HfTiTaN3 [P3m1] / DFT (LDA) / atomic volume 10.2 A^3/atom
Ga2MoO6 [P4_2/mnm] / DFT-PBE (remark: without LO-TO splitting) / highest Γ-point phonon frequency 794 cm-1
MgZn5S6 [Cm], at 6 GPa / DFT-PBE / conduction-band effective mass 0.20 m₀
ordered Si0.5Ge0.5 [Pmm2], (001) plane strained biaxially by +3%, remaining dimensions unchanged / DFT (LDA) (remark: doubtful: the gap is so narrow that the bands may be inverted) / conduction-band effective mass 0.26 m₀
SnSSe, freestanding sheet / HSEsol (remark: doubtful) / EA 5.78 eV
ordered Cd0.4Zn0.6O [I-4m2] / DFT-PBEsol / heat of formation -1.28 eV/atom
TiBiFe2O6 [R3] / SevenNet-l3i5 (machine-learned potential) (remark: without LO-TO splitting) / highest Γ-point phonon frequency 579 cm-1
Cd2V4O9F2 [Cm] / PBE+U / largest on-site spin moment 1.110 μB
θ-Al2O3 [C2/m], -4.5% biaxial strain in the (001) plane / HSE06@PBE / calculated minimum direct energy gap 7.255 eV; vs experiment: unstrained Al2O3 (R-3c): band gap 9.0 eV
CdB2I8 [P-3m1] / PBE+D3(BJ) / conduction-band effective mass 0.70 m₀
CaBe2CS [P3m1] / PBEsol+D3(BJ) (remark: doubtful; without LO-TO splitting) / highest Γ-point phonon frequency 852 cm-1
beta-Ge3N4 [P6_3/m], (0001) plane strained biaxially by +2.4%, remaining dimensions unchanged / HSE06@PBE / calculated minimum direct energy gap 2.747 eV
Cd8S3Se5 [C2/m] / DFT (r2SCAN) / heat of formation -0.66 eV/atom
hcp Li [P6_3/mmc] / PET-MAD-S 1.6 (machine-learned potential) / structural energy difference ΔE relative to the fcc phase 6.71 meV per atom
HfNbO4 [I4_1md] / SevenNet-l3i5 (machine-learned potential) / bulk modulus 213 GPa
InGa2Al2As5 [Cm], +2% (001) biaxial strain / DFT-PBE / conduction-band effective mass 0.03 m₀
Pb2SnTiO6 [P4/mmm] / SevenNet-0 (machine-learned potential) / atomic volume 13.3 A^3/atom
SnPtS4 [P-3m1] / PBE+D3(BJ) / bulk modulus 46 GPa
FeMg3S8 [R-3], -3% (11-20) biaxial strain / PET-OMat-S (machine-learned potential) / atomic volume 16.8 A^3/atom
ZrTiSi2 [Pmn21], -3% biaxial strain in the (001) plane / DFT-PBE / electronic density of states near the Fermi level (within about 0.2 eV) 0.321 states/eV per atom / strain energy 31.34 meV per atom / direction-averaged in-plane stress σip (positive for tension) -10.54 GPa
Na2InSn [F-43m] / DFT (r2SCAN) / electronic density of states near the Fermi level (within about 0.2 eV) 0.597 states/eV per atom / mean Fermi velocity ⟨vF⟩ 6.440 10⁵ m/s
NbTiN2 [P4/mmm], with the lattice vectors of HfTiN2 / DFT-PBEsol / elastic modulus C13 111.8 GPa / elastic modulus C33 548.8 GPa / elastic modulus C44 123.2 GPa / isotropic Poisson ratio (VRH) 0.252 / polycrystalline longitudinal sound velocity 8.280 km/s / isotropic aggregate VS 4.770 km/s
Ag2CuSn [P3m1], at 2.5 GPa / DFT-PBEsol / electronic density of states near the Fermi level (within about 0.2 eV) 0.337 states/eV per atom
MgCo3O4 [Amm2] / MACE-MPA-0 (machine-learned potential) (remark: not the ground state) / Voigt–Reuss–Hill shear modulus 35.84 GPa / modulus of elasticity (Hill average) 97.53 GPa
BiSb3Se3Te3 [R3m], under 6 GPa pressure / vdW-DF-cx / calculated energy gap 0.00 eV
Pt5Ni3Ge2Si6 [Pm], uniaxial strain ∥ [100]: -1.2% / PET-OMat-S (machine-learned potential) / atomic volume 14.5 A^3/atom
InB4Sb5 [R3m] / PET-OMAD-S (machine-learned potential) / elastic modulus C44 8.86 GPa / isotropic Poisson ratio (VRH) 0.353 / polycrystalline longitudinal sound velocity 3.970 km/s / isotropic aggregate VS 1.890 km/s / Debye temperature (elastic) 231.1 K
Ti3Nb3C4Si2 [P3m1] / DFT (LDA) / electronic density of states near the Fermi level (within about 0.4 eV) 0.401 states/eV per atom
CoNiCuAl3 [Cmcm] / PET-OMat-S (machine-learned potential) / atomic volume 12.5 A^3/atom
Ba2ZrSnO6 [P4/mmm], +2% [110] uniaxial strain, lateral dimensions fixed / DFT-PBEsol / strain energy 4.780 meV per atom / σ_uniaxial (tensile > 0) 5.448 GPa
RbLaS2 [R-3m], (0001) plane strained biaxially by +2%, remaining dimensions unchanged / WC / calculated minimum direct energy gap 2.822 eV
VAl3O6 [R3], -2% biaxial strain in the (0001) plane / DFT-PBEsol / largest on-site spin moment 1.813 μB